DFT results

Formula  Space group  Case  Theory  Remark  Result  experiment
tetragonal TaRh2Zn  I4/mmm, No. 139  Cu(Rh) center, 1 in every 16 substituted  SevenNet-0 (machine-learned potential)  -  substitution energy 1.10 eV  -
orthorhombic SrLa7  Immm, No. 71  -  SevenNet-0 (machine-learned potential)  -  formation energy 0.05 eV per atom  -
trigonal PdPt2NiGe2  P3m1, No. 156  -  HSE06  -  density of states within about 0.2 eV of the Fermi level 0.266 states/eV per atom  -
tetragonal Pd4Ag3Te  I4/mmm, No. 139  -  r2SCAN+SOC  -  density of states within about 0.4 eV of the Fermi level 0.423 states/eV per atom  -
BaAgCuSb2  P4/nmm  -  PBEsol  -  density of states within about 0.2 eV of the Fermi level 0.365 states/eV per atom; shear modulus (Hill average) 28.75 GPa; Young's modulus (Hill average) 75.28 GPa; elastic constant C11 95.47 GPa; elastic constant C12 49.06 GPa; elastic constant C13 51.61 GPa  -
YbTl3  -  (111) film, about 8 Å thick  PBEsol  -  work function 3.67 eV  -
cubic MnFe3Te4  P-43m, No. 215  -  MACE-MPA-0 (machine-learned potential)  not the ground state  volume 24.6 Å³ per atom  -
tetragonal HfPt2Ag  P4/mmm, No. 123  C(i) (q = 0) center, supercell size: 32 atoms  r²SCAN  -  largest shift of a host atom 0.347 Å  -
tetragonal BeNaAgSnSe4  I-4, No. 82  -  PBEsol+D3(BJ)  doubtful: it includes the strain energy of another functional's geometry  formation energy -0.45 eV per atom  -
tetragonal TiNiSi2  P4/nmm, No. 129  -  PET-OMat-S (machine-learned potential)  without LO-TO splitting  highest zone-center phonon 384 cm⁻¹  -
WN2  Fd-3m  V substituting for W, 25% V  LC-ωPBE  doubtful  computed widest gap near the Fermi level 1.196 eV; net spin moment of the cell 0.333 μB; largest spin moment on one atom 0.151 μB  -
rhombohedral Bi2Te3  R-3m  sheet, 3 layers  LDA  -  computed smallest direct gap 0.515 eV  bulk Bi2Te3 (R-3m): smallest direct gap 0.18 eV
tetragonal Sr8Ag  I4/mmm, No. 139  -  PBEsol  -  density of states within about 0.2 eV of the Fermi level 1.019 states/eV per atom; shear modulus (Hill average) 7.94 GPa; Young's modulus (Hill average) 19.83 GPa; elastic constant C11 16.16 GPa; elastic constant C12 10.17 GPa; elastic constant C13 11.21 GPa  -
monoclinic ordered In0.4Al0.6P0.4As0.6  C2, No. 5  -  vdW-DF  doubtful: it includes the strain energy of another functional's geometry  formation energy -0.49 eV per atom  -
tetragonal Nb2Mo  I4/mmm, No. 139  (100) face, 8.0 Å thick  LDA  -  density of states within about 0.2 eV of the Fermi level 1.082 states/eV per atom  -
Y2Co2In  C2/c  -  PBEsol+DMFT  -  computed band gap 0.00 eV  -
cubic V2Pd  Fd-3m, No. 227  Va(Pd) (q = 0) center, V-rich case, periodic cell with 24 atoms  AM05  doubtful: it includes the strain energy of another functional's geometry  formation energy 3.93 eV  -
tetragonal CsCuBr3 (cesium copper tribromide)  I4/mmm, No. 139  Va(Cu) (q = 0) center (4-fold site), supercell size: 30 atoms  HSE06  doubtful: the moment doesn't fit the electron count, so bands are partly filled on this k-mesh  computed widest gap near the Fermi level 2.413 eV; computed gap between filled and empty levels 0.000 eV; net spin moment of the cell 1.5 μB; largest spin moment on one atom 0.544 μB  undoped CsCuBr3 (orthorhombic, face-sharing octahedral dimers, C2221): band gap 1.8 eV (powder, 300 K, diffuse reflectance UV-Vis)
tetragonal Cs2SrCdAs2  P-4m2, No. 115  Ar(i) (q = 0) center, pure-element reservoirs, 48-atom supercell  r²SCAN  -  formation energy 1.05 eV  -
tetragonal BaAu2Ga2  I4/mmm, No. 139  Ag(Au) center, 1 in every 10 substituted  HSE06  -  substitution energy 0.81 eV  -
cubic Ra2TlTaO6  Fm-3m, No. 225  -  PBEsol  -  Poisson's ratio (Hill average) 0.300; longitudinal speed of sound in a polycrystal 4.685 km/s; transverse speed of sound in a polycrystal 2.503 km/s; elastic Debye temperature 335.9 K  -
monoclinic GeSi4C2  Cm, No. 8  Va(Si) (q = 0) center (site 7 of 8), pure-element reservoirs, 42-atom supercell  LDA  doubtful: it includes the strain energy of another functional's geometry  formation energy 2.23 eV  -
monoclinic Sn3Ge4  C2/m, No. 12  (100) face, H-terminated 14.1 Å slab  LDA  -  work function 4.15 eV  -
orthorhombic Sc3RhGaAl2Sn2  Amm2, No. 38  -  PET-OMat-S (machine-learned potential)  without LO-TO splitting  highest zone-center phonon 330 cm⁻¹  -
FeCo4Ni8  C2/m  -  PET-OMat-S (machine-learned potential)  -  bulk modulus 182 GPa  -
monoclinic Na2TiNi2S4  C2/m, No. 12  (010) face, 5.2 Å thick  r²SCAN  -  surface energy 0.75 J/m²  -
tetragonal Ta4Nb4Mo  I4/mmm, No. 139  -  r²SCAN  -  density of states within about 0.2 eV of the Fermi level 1.187 states/eV per atom  -
tetragonal Sc5Bi4Se  I4/mmm, No. 139  (100) face, 8.3 Å thick  r²SCAN  -  mean distance to the nearest neighbour 2.868 Å; distance between the film's outermost nuclei 7.014 Å; shortest distance between two atoms 2.697 Å  -
Pt5Cu  C2/m  -  MS1  -  computed band gap 0.00 eV  -
monoclinic Ca3HfZr2N6  C2/m, No. 12  (100) face, 14.1 Å thick  r²SCAN  -  surface energy 1.06 J/m²  -
CaYRhGa  Amm2  (010) surface, 6.0 Å film  HSE12s  doubtful: it includes the strain energy of another functional's geometry  surface energy 0.97 J/m²  -
Nb2Ru3Al  P4/mmm  (110) surface, 6.6 Å film  r²SCAN  doubtful  density of states within about 0.2 eV of the Fermi level 0.638 states/eV per atom  -